{"compound": "HfZr2TiN4", "space_group": "C2/m", "method": "vdW-DF-cx", "remark": "doubtful: it includes the strain energy of another functional's geometry", "ΔEf [eV per atom]": -2.16}
{"compound": "RuCo2Ni", "space_group": "P3m1", "method": "DFT-PBEsol", "ΔEf [eV per atom]": 0.12}
{"compound": "In3Ag5O4", "space_group": "C2/m", "method": "SevenNet-0 (machine-learned potential)", "ΔEf [eV per atom]": -0.39}
{"compound": "TiSi3O8", "space_group": "Cmmm", "method": "DFT-PBE", "remark": "doubtful: it includes the strain energy of another functional's geometry", "ΔEf [eV per atom]": -2.58}
{"compound": "AsVO4", "space_group": "Cmcm", "method": "DFT-PBE", "ΔEf [eV per atom]": -1.61}
{"compound": "WReSe2Te2", "space_group": "P3m1", "method": "DFT (r2SCAN)", "remark": "doubtful: it includes the strain energy of another functional's geometry", "ΔEf [eV per atom]": -0.11}
{"compound": "ordered ZnSe0.5Te0.5", "space_group": "P-4m2", "method": "DFT-PBEsol", "ΔEf [eV per atom]": -0.51}
{"compound": "Pt6GeSi2", "space_group": "P31m", "method": "DFT (LDA)", "remark": "doubtful: it includes the strain energy of another functional's geometry", "ΔEf [eV per atom]": -0.55}
{"compound": "BaSrHf2O6", "space_group": "Fm-3m", "method": "SevenNet-0 (machine-learned potential)", "ΔEf [eV per atom]": -3.41}
{"compound": "Fe5Si3", "space_group": "P63/mcm", "method": "vdW-DF-C09", "ΔEf [eV per atom]": -0.41, "measured": "formation enthalpy -245 kJ/mol (298 K)"}
{"compound": "Tl6WO6", "space_group": "R-3", "method": "DFT-PBEsol", "remark": "doubtful: it includes the strain energy of another functional's geometry", "ΔEf [eV per atom]": -1.06}
{"compound": "NbMoSe2S2", "space_group": "P-6m2", "method": "DFT (LDA)", "ΔEf [eV per atom]": -0.97}
{"compound": "Hf2NbGeO8", "space_group": "C2/m", "method": "SevenNet-0 (machine-learned potential)", "ΔEf [eV per atom]": -2.63}
{"compound": "Mo3ReS8", "space_group": "Imm2", "method": "DFT-PBEsol", "remark": "doubtful: it includes the strain energy of another functional's geometry", "ΔEf [eV per atom]": -0.92}
{"compound": "scheelite-type AgReO4", "method": "DFT (LDA)", "remark": "doubtful: it includes the strain energy of another functional's geometry", "ΔEf [eV per atom]": -1.44, "measured": "formation enthalpy -176 kcal/mol (298 K)"}
{"compound": "BaNi2Ge2", "space_group": "I4/mmm", "method": "DFT-PBEsol", "ΔEf [eV per atom]": -0.49}
{"compound": "Ga2Ir", "space_group": "P4/mmm", "method": "SevenNet-l3i5 (machine-learned potential)", "ΔEf [eV per atom]": -0.38}
{"compound": "Hf3ZrC3As", "space_group": "Pmmm", "method": "MACE-MPA-0 (machine-learned potential)", "ΔEf [eV per atom]": -0.80}
{"compound": "Ni7Au", "space_group": "P4/mmm", "method": "SevenNet-l3i5 (machine-learned potential)", "ΔEf [eV per atom]": 0.06}
{"compound": "4H-SiC", "space_group": "P63mc", "system": "P63mc before relaxation", "method": "PBE+D3", "remark": "doubtful: it includes the strain energy of another functional's geometry", "ΔEf [eV per atom]": -0.38, "measured": "formation enthalpy -66.6 kJ/mol (4H)"}
{"compound": "BaSi", "space_group": "Cmcm", "method": "DFT-PBEsol", "ΔEf [eV per atom]": -0.50, "measured": "formation enthalpy -100 kJ/mol (give or take 0.03, by Knudsen effusion)"}
{"compound": "Pd2Ni2SiGe3", "space_group": "Pm", "method": "DFT-PBE", "remark": "doubtful: it includes the strain energy of another functional's geometry", "ΔEf [eV per atom]": -0.35}
{"compound": "Cu2InAlO4", "space_group": "C2/m", "method": "MACE-MPA-0 (machine-learned potential)", "ΔEf [eV per atom]": -1.68}
{"compound": "CdCu3S4", "space_group": "P3m1", "method": "DFT-PBE", "ΔEf [eV per atom]": -0.23}